According to r2SCAN, Ni$_{4}$Co$_{3}$W (I4/mmm) has a cell length a of 3.484 Å and a unit-cell parameter c of 14.73 Å.
At the r2SCAN level, Zn$_{4}$Au$_{3}$RhLa$_{2}$ (P-4m2) shows a cell length a of 4.272 Å and a unit-cell parameter c of 10.96 Å.
At the HSE06 level, a P dopant on an O site (P$_{O}$) in AlBaBO$_{3}$F$_{2}$ (P-62c) (substitution level 1/18) shows a cell length a of 4.951 Å, a unit-cell parameter c of 9.746 Å, an avg. dopant–NN distance of 1.878 Å and a relative change in volume per atom of 6.050 %.
At the r2SCAN level, a Ge dopant on a Sn site (Ge$_{Sn}$) (10-fold site) in Sn$_{2}$In$_{6}$Au$_{7}$ (R3) (substitution level 1/4) shows a cell length a of 7.886 Å, a unit-cell parameter c of 19.17 Å, an average bond length at the dopant site (10 nearest neighbors) of 3.067 Å and a relative change in volume per atom of -2.395 %.
According to r2SCAN, Zn$_{2}$CdMgTe$_{4}$ (Amm2) has a cell length a of 4.448 Å, a b lattice parameter of 8.883 Å and a unit-cell parameter c of 12.74 Å.
At the r2SCAN level, Sb substituting for Se (site 4 of 4) in YSeF (P21/m) (1 in 16) shows a cell length a of 10.05 Å, a b lattice parameter of 4.086 Å, a unit-cell parameter c of 13.04 Å, an average bond length at the dopant site (5 nearest neighbors) of 3.089 Å and a relative change in volume per atom of 1.072 %.
At the r2SCAN level, an As dopant on a P site (As$_{P}$) in low-temperature monoclinic bismuth phosphate (substitution level 1/4) shows a cell length a of 6.554 Å, a b lattice parameter of 7.036 Å, a unit-cell parameter c of 8.202 Å, an average bond length at the dopant site (4 nearest neighbors) of 1.687 Å and a relative change in volume per atom of 2.376 %.
At the r2SCAN level, GaCuSr$_{2}$O$_{3}$S (P4/nmm) shows a cell length a of 3.858 Å and a unit-cell parameter c of 15.75 Å. In experiments on it, a = 3.864 Å (powder XRD).